Calculated properties

cubic TiAl2 (space group Fm-3m) / EAM (force field) / C11: 41.14 GPa / C12: 63.43 GPa / C44: -26.30 GPa
NiB (space group Cmcm), at 3 GPa / LDA / atomic volume: 7.6 Å³ per atom [measured: NiB (Cmcm) at ambient pressure: volume = 8.02 Å³/atom (diffraction)]
hexagonal HfNb2C (space group P63/mmc) / PBEsol (remark: without LO-TO splitting) / top zone-centre optical mode: 632 cm-1
Hf3ScN4 (space group Pm-3m) / SCAN (remark: doubtful) / density of states N(E) averaged over approximately EF ± 0.4 eV: 0.246 states/eV per atom